Simulation summary

trigonal MgTa₉MoGa(0001) surface [P3c1] by r²SCAN -> surface energy γ 2.33 J m-2
tetragonal BiNiO₄ [I4₁md] by Boltzmann equation in r2SCAN+U (remark: without scattering by spins) -> κL,max/κL,min at 300 K from the r²SCAN+U phonon BTE 1.56, κ_lat along the lowest-conductivity axis (T = 300 K, BTE, r²SCAN+U) 6.53 W/m·K, directionally averaged κL at 300 K (BTE, r2SCAN+U) 7.74 W/m·K
monoclinic Y₃Se₄ [C2/m] by r2SCAN+rVV10 -> transport spin polarisation Pt (negative for minority spin) 0.00 %, square root of the Fermi-surface average of v_F² 6.24 10⁵ m/s, minimum plasma frequency over all directions 2.79 eV, resistivity–mean free path product 30.4 10⁻¹⁶ Ω m², minimum ρλ over the transport axes 22.3 10⁻¹⁶ Ω m², ρλ figure of merit along the least favorable axis 39.1 10⁻¹⁶ Ω m²
monoclinic LiVS₂ (lithium vanadium disulfide) [C2/m] by r²SCAN -> atomic volume 15.8 Å³ per atom [experiment: LiVS2 (P-3m1): volume 15.19 Å³/atom (diffraction)]
orthorhombic Au₂MoO₄ [C222] by HSE -> calculated band gap 0.63 eV
tetragonal Be₃Sn₂P₄Se [I4̄m2] by r²SCAN -> density ρ 3.98 g/cm3, decomposition energy (negative if stable) 23 meV per atom, E_coh 3.80 eV per atom
orthorhombic MgBeSiO₄ [Pnma] by DD-r2SCANH -> calculated band gap 9.80 eV
rhombohedral Gd₃O₃N [R3m], temperature: 300 by Boltzmann equation in r2SCAN (remark: without scattering by spins) -> r²SCAN-calculated mean κph at 300 K 5.1 W/m·K, lattice thermal conductivity along the least conductive direction at 300 K (BTE, r2SCAN) 4.02 W/m·K, ratio of maximum to minimum directional lattice thermal conductivity at 300 K from the Boltzmann transport equation with the r2SCAN functional 1.42
cubic LaAc₃Al₄O₁₂ [Im3̄m] by HSE -> net magnetization 0.00 μB/atom
rhombohedral Pd₃S₂ [R32] by r²SCAN -> density ρ 7.41 g/cm3, decomposition energy (negative if stable) 114 meV per atom, E_coh 3.92 eV per atom, density of states at the Fermi level 0.36 per eV per atom
tetragonal AgBe₂AlTe₄ [I4̄] by r2SCAN+rVV10 -> bulk modulus K 56 GPa
tetragonal BaPd₂O₃ [I4₁/amd], temperature: 900, bands: hse06, carriers: electrons, doping: 19 by AMSET without the carriers' screening of phonons (r2SCAN's bands fitted to HSE06's, with spin-orbit coupling) -> μn at 900 K from AMSET 2 cm²/Vs, μe (AMSET, 900 K, second-best axis) 1 cm²/Vs, fraction of electron scattering due to polar phonons in the pure crystal at 900 K 94 %, inverse electron lifetime due to polar phonons in the impurity-free crystal at 900 K 800.6 per ps, electron mobility at n = 10¹⁹ cm⁻³ and 900 K (AMSET) 1 cm²/Vs, n-type electrical conductivity from AMSET at a carrier density of 10¹⁹ cm⁻³ and T = 900 K 2 S/cm
winstanleyite (titanium tellurite), gap: G0W0 by derived from HSE06+D3, and from the Bethe-Salpeter equation (on r2SCAN's bands, from G0W0's gap), with any spin-orbit correction -> first bright exciton energy with spin-orbit correction 4.06 eV
tetragonal TiNiPt₂ [P4/mmm] by r²SCAN -> modulus of rigidity 121 GPa, Young's modulus 311 GPa
monoclinic ordered AgMg₂.₅Cd₁.₅I₉ [C2] by r2SCAN+rVV10 -> net magnetization 0.00 μB/atom
tetragonal NdCdPO [P4/nmm] by HSE (remark: 4f levels left out) -> calculated band gap 2.02 eV
orthorhombic ScSI [Pmmn], temperature: 300 by Boltzmann equation in PET-MAD, on a structure that the potential relaxed and DFT didn't -> wave-like tunneling fraction of κL at 300 K from the Boltzmann transport equation with a machine learning potential 2.00 %, 4-phonon scattering normalised by total scattering for heat-transporting modes at 300 K (phonon Boltzmann equation, MLFF) 13.0 %, Λ50 at 300 K (phonon BTE, MLIP) 22.3 nm, κL along a at 300 K (MLIP, BTE) 8.51 W/m·K, BTE-calculated LTC along the b axis at 300 K using a machine-learning force field (MLFF) 5.05 W/m·K, κL,c(300 K) from MLIP + phonon BTE 0.24 W/m·K
KNaS [Pnma] by G0W0 from r2SCAN -> minimum direct gap from r²SCAN-based G₀W₀ 4.67 eV, Eg,dir − Eg (G0W0 on r2SCAN) 0.00 eV
cubic KBaSnNbO₆ [F4̄3m] by r²SCAN -> bulk modulus K 173 GPa
orthorhombic PbBrCl (lead bromide chloride) [Pnma] by DD-r2SCANH with spin-orbit coupling -> DD-r²SCANH Eg(min. direct) − Eg(fundamental) 0.17 eV
trigonal La₈Al₂W₁₄O₅₁ [P3̄] by r²SCAN -> enthalpy of formation -2.75 eV per atom
8H-carborundum [P6₃mc] by G0W0 from r2SCAN, with spin-orbit coupling where it matters, averaged at 300 K, over all directions -> average hole effective mass (G0W0) 1.19 m₀ [experiment: SiC (4H, P63mc): hole mass 1 m_e (density-of-states)]
tetragonal La₄As₃ [I4/mmm] by linear response in r2SCAN -> electron-phonon coupling strength 0.51
tetragonal Li₂CuTaS₄ [P4̄2m], temperature: 300 by r²SCAN -> maximum directional lattice thermal conductivity at 300 K from the Boltzmann transport equation with r2SCAN 7.80 W/m·K, mean κ_lat at 300 K with no phonon–isotope scattering (r2SCAN phonon BTE) 4.28 W/m·K, τ_4ph⁻¹/τ_tot⁻¹ for heat-carrying modes (r2SCAN-BTE, T = 300 K) 19.9 %, r2SCAN BTE mean free path Λ50 at 50% thermal conductivity accumulation at 300 K 49.9 nm, lattice thermal conductivity along the a axis at 300 K from the Boltzmann transport equation with r2SCAN 2.50 W/m·K, component of the lattice thermal conductivity tensor along b at 300 K (DFT-r2SCAN, BTE) 2.50 W/m·K